Computed values

In the lab, BeAl2O4 (Pnma) shows a formation enthalpy of -2301 kJ/mol (298 K, Kubaschewski's thermochemical tables).
Task: estimate the r²SCAN result for chrysoberyl (BeAl$_{2}$O$_{4}$).
Answer: energy of formation -3.23 eV/atom

Task: estimate the r2SCAN0 result for BSb (space group F$\bar{4}$3m).
Answer: lattice constant a 5.216 Å

When ZnCr2O4 (Fd-3m) is measured, the bulk modulus is 183.1 GPa (spinel).
Task: estimate the revPBE result for ZnCr$_{2}$O$_{4}$ (space group Fd$\bar{3}$m).
Answer: bulk modulus 166 GPa

Experimentally, Mg4Ta2O9 (P-3c1) has a volume of 10.82 Å³/atom (diffraction).
Task: estimate the vdW-DF-cx result for corundum-type Mg$_{4}$Ta$_{2}$O$_{9}$ (space group P$\bar{3}$c1).
Answer: volume 10.9 Å³/atom

Measurements on MgAg (Pm-3m) find a formation enthalpy of -36.9 kJ/mol (273 K, tin solution calorimetry).
Q: What does rVV10 give for beta′-MgAg?
A: The energy of formation is -0.24 eV/atom.

Experiment gives ThSi (Pnma) a volume of 24.08 Å³/atom (diffraction).
Task: estimate the HSE result for FeB-type ThSi.
Answer: volume 24.2 Å³/atom

In the lab, RhSn2 (I4/mcm) shows a = 6.41, c = 5.656 Å (diffraction).
Task: estimate the rev-vdW-DF2 result for RhSn$_{2}$ (space group I4/mcm).
Answer: lattice constant a 6.455 Å and lattice constant c 5.736 Å

Experiment gives LiF (Fm-3m) a volume of 8.17 Å³/atom (diffraction).
Task: estimate the HSE result for rocksalt LiF.
Answer: volume 8.1 Å³/atom

Q: What does HSE give for Mn$_{2}$ZnAs$_{2}$ (space group P$\bar{3}$m1)?
A: The computed least direct gap is 1.36 eV.

Experiment gives Mn5Si3 (P63/mcm) a = 6.913, c = 4.817 Å (300 K, time-of-flight neutron powder diffraction).
Q: What does r²SCAN give for D8₈ Mn$_{5}$Si$_{3}$?
A: The lattice constant a is 6.959 Å and the lattice constant c is 4.821 Å.

As measured, Na2S (Fm-3m) has a volume of 23.39 Å³/atom (diffraction).
Task: estimate the PET-OMat (a learned potential that was trained on PBE), at its own relaxed structure and not DFT's result for antifluorite Na$_{2}$S (space group Fm$\bar{3}$m).
Answer: volume 23.6 Å³/atom

When FePt (P4/mmm) is measured, the volume is 13.80 Å³/atom (diffraction).
Task: estimate the RPBE result for L10 FePt (space group P4/mmm).
Answer: volume 14.4 Å³/atom

Experimentally, Fe2(SeO3)3 (P63/m) has a = 7.872, c = 7.326 Å (single crystal, single-crystal X-ray diffraction).
Q: What does LAK give for Fe2(SeO3)3 (space group P63/m)?
A: The lattice constant a is 7.939 Å and the lattice constant c is 7.410 Å.

Q: What does revPBE give for HfGeO4 (space group I41/a)?
A: The elastic constant C33 is 268 GPa, the elastic constant C44 is 62.7 GPa and the elastic constant C66 is 95.7 GPa.

Experiment gives WB (β, orthorhombic Bf CrB-type, Cmcm) a Young's modulus of 608 GPa.
Task: estimate the LAK result for tetragonal WB.
Answer: isotropic shear modulus 208 GPa, isotropic Young's modulus 522 GPa, isotropic Poisson's ratio 0.252, elastic constant C11 578 GPa, elastic constant C12 230 GPa and elastic constant C13 236 GPa

In experiments on TeO2 (P41212), the electronic permittivity is 5.38 (alpha, tetragonal paratellurite, single crystal, along c, 300 K, FT-IR reflectance).
Q: What does r²SCAN give for alpha-TeO$_{2}$ (space group P4$_{1}$2$_{1}$2) (at the r2SCAN+D4 geometry)?
A: The electronic permittivity is 5.11.

Task: estimate the r2SCANh result for TiMn2 (space group P63/mmc).
Answer: spin moment of Ti 0.76 μB and spin moment of Mn 3.67 μB

Task: estimate the r2SCAN+D3 result for Ba8Sn4S15 (space group Pca21).
Answer: volume 28.8 Å³/atom

Measurements on AgInTe2 (I-42d) find a band gap of 0.93 eV.
Q: What does CAM-B3LYP give for chalcopyrite AgInTe$_{2}$ (geometry: r2SCAN-rVV10)?
A: The computed band gap is 3.22 eV.

Experimentally, Bi4Ge3O12 (I-43d) has a band gap of 4.1 eV (eulytite, 298 K, approximate).
Task: estimate the optB86b-vdW result for BGO (Bi$_{4}$Ge$_{3}$O$_{12}$).
Answer: computed band gap 3.59 eV

Q: What does r2SCAN0 give for LiCu$_{3}$TiS$_{4}$ (space group P$\bar{4}$3m)?
A: The volume is 18.5 Å³/atom.

When AgI (F-43m) is measured, the volume is 34.31 Å³/atom (diffraction).
Task: estimate the HSE06+D3 result for AgI (space group F$\bar{4}$3m).
Answer: volume 33.8 Å³/atom

As measured, CuCl (F-43m) has a = 5.406 Å (γ, cubic, 298 K).
Q: What does r2SCAN+rVV10 give for zincblende CuCl?
A: The lattice constant a is 5.324 Å.

In experiments on YAlO3 (Pnma), the formation enthalpy is -1813.4 kJ/mol (perovskite, 298 K).
Q: What does revPBE give for YAlO$_{3}$ (space group Pnma)?
A: The energy of formation is -3.12 eV/atom.